Calculated properties

We ran HSE on MgCd$_2$HgS$_4$ (space group I$\bar{4}$2m, no. 121) and found that its calculated E$_g$ (direct) is 2.201 eV.

When TaNiSi (space group F$\bar{4}$3m, no. 216) is calculated with WC (remark: without LO-TO splitting), the ω$_{max}$(Γ) is 307 cm-1.

We ran HSE on HgMg4Se2Te3 (space group R3m) and found that its calculated E$_g$ (direct) is 1.564 eV and its m$_h$* (harmonic average over directions) is 0.299 mₑ.

We ran GFN1-xTB (tight binding) on Pt (+2.25% (111) biaxial strain) and found that its strain energy per atom is -5.767 meV per atom and its average in-plane stress (tensile positive) is -0.444 GPa.

When 1T-SiTe2 (space group P-3m1) is calculated with r²SCAN+D3(BJ) (remark: doubtful), the N(E) within ~0.4 eV of E$_F$ is 0.371 states/eV per atom.

We ran r²SCAN on CdHgZn6Te8 (space group P3m1) and found that its lowest zone-center optical phonon frequency (negative if imaginary) is 15.69 cm-1.

When Zr$_4$TiZn (space group P4/mmm, no. 123) is calculated with WC, the calculated E$_g$ is 0.00 eV.

We ran HSE on BaPdO$_3$ (space group P6$_3$mc, no. 186) (+1.2% uniaxial deformation along [11$\bar{2}$0]) and found that its calculated E$_g$ (direct) is 3.537 eV.

When In2AlNAs2 (space group P3m1) is calculated with PET-OMAD-S (machine-learned potential), the lowest zone-center optical phonon frequency (negative if imaginary) is 46.54 cm-1.

When W$_3$Si$_4$ (space group I4/mmm, no. 139) is calculated with MS0, the N(E) within ~0.2 eV of E$_F$ is 0.154 states/eV per atom.

We ran r²SCAN on ScAl4N5 (space group I4/m) and found that its cell volume per atom is 8.9 Å3/atom.

When LiInTe$_2$ (space group P$\bar{3}$m1, no. 164) is calculated with SOGGA11-X, the calculated E$_g$ (direct) is 2.980 eV. When LiInTe2 (tetragonal, I-42d) is measured, the band gap is 1.5 eV (direct).

When rock-salt InAs (-4.5% uniaxial deformation along [110]) is calculated with GGA-PBEsol, the cell volume per atom is 22.2 Å3/atom. Experiment gives unstrained InAs (F-43m) a volume of 27.79 Å³/atom (diffraction).

When TiAg$_2$In$_4$ (space group P4/mmm, no. 123) is calculated with PET-MAD-S 1.6 (machine-learned potential), the lowest zone-center optical phonon frequency (negative if imaginary) is 51.34 cm-1.

When Zr$_6$Al$_3$CN$_2$ (space group C2/m, no. 12) is calculated with HSE12s, the lowest zone-center optical phonon frequency (negative if imaginary) is 128.2 cm-1.

When NbRu$_4$Al$_3$ (space group Pmmm, no. 47) is calculated with SevenNet-0 (machine-learned potential), the G$_{Hill}$ is 62.46 GPa, the Young's modulus (Voigt–Reuss–Hill average) is 170.0 GPa, the Poisson's ratio (Voigt–Reuss–Hill average) is 0.361, the longitudinal acoustic velocity (polycrystalline average) is 5.824 km/s, the aggregate shear-wave velocity V$_S$ is 2.715 km/s and the θ$_D$ from elastic constants is 376.2 K.